First-principles data

HfNiAg [I4mm]
functional: AM05
density of states within about 0.2 eV of the Fermi level: 0.371 states/eV per atom
mean Fermi velocity: 5.020 10⁵ m/s

cubic SrSiO3 [Pm-3m, #221], -1.6% uniaxial strain along [110]
functional: GLLB-SC
calculated smallest direct gap: 6.595 eV

monoclinic SiN3Cl [P21/m, #11]
functional: DFT (PBEsol)
lowest optical phonon at the zone centre (negative if imaginary): 31.07 cm⁻¹
mean electronic relative permittivity: 3.627
long-wavelength refractive index (mean over directions): 1.904

tetragonal Cu3PSe4 [I-42m, #121]
functional: SevenNet-0 (machine-learned potential)
volume: 21.0 Å³/atom
experimental value: Cu3PSe4 (Pmn21): volume 20.45 Å³/atom (diffraction)

rhombohedral NaPbSeCl [R3m, #160]
functional: DFT-LDA
energy of formation: -1.15 eV/atom

Cs2Na3LiSbAs [Pm]
functional: r²SCAN+D3(BJ)
remark: doubtful
static permittivity: 11.4

MgFe2SiP [I4mm]
functional: DFT (PBEsol)
lowest optical phonon at the zone centre (negative if imaginary): 189.6 cm⁻¹

Rh2Ni3 [I4/mmm]
functional: DFT-LDA
remark: doubtful: it includes the strain energy of another functional's geometry
energy of formation: 0.10 eV/atom

FrRuF6 [R-3m]
functional: HSE03
volume: 20.5 Å³/atom

monoclinic CdAu2Al [Cm, #8]
functional: DFT (PBEsol)
Poisson's ratio (Hill average): 0.412
longitudinal speed of sound in a polycrystal: 3.335 km/s
transverse speed of sound in a polycrystal: 1.291 km/s
elastic Debye temperature: 168.1 K

YSc2GaN4 [Cmmm], -0.8% biaxial strain in the (001) plane
functional: r2SCAN meta-GGA
longest distance from Ga to its first shell of neighbours: 2.278 Å
strain normal to the (001) plane: 0.460 %

monoclinic Ga2PSb [Cm, #8]
functional: r2SCAN meta-GGA
energy of formation: -0.33 eV/atom